Computed values

Ti3VAl2C2 (space group P-3m1), B substituting for C (site 2 of 3), 8.33% B; PBEsol; density of states within about 0.4 eV of the Fermi energy: 0.451 states/eV per atom
B1 Ba1 Cu1 Se3(001) slab (space group C2/m, no. 12), 7.1 Å thick; r2SCAN; surface energy σ: 0.2 J/m2
SnGe2 (space group I41/amd), (001) surface, 18.0 Å film, hydrogen-capped; r2SCAN; surface energy referenced to the bulk and molecular H₂: 0.506 J/m2
Ge3Si2C (space group P3m1), (11-20) surface, 7.4 Å film; HSE06 (remark: doubtful: it includes the strain energy of another functional's geometry); surface energy σ: 1.0 J/m2
Hf3 S8 Zr1 (space group R-3m, no. 166); SevenNet-l3i5+D3(BJ) (machine-learned potential); V/N: 22 Å³ per atom
Ag1 Cl6 K1 Re1 (space group P312, no. 149); HSE06; V/N: 30 Å³ per atom
Bi2 Ca1 Mn2 (space group P-3m1, no. 164); r2SCAN; a: 4.625 Å; c-axis length: 7.609 Å; vs observed: a = 4.636, c = 7.635 Å (hexagonal Ce2SO2-type, single crystal, x-ray diffraction)
N4 Nb3 V1(11-20) slab (space group P3m1, no. 156), 6.2 Å thick; PBEsol; surface energy σ: 1.6 J/m2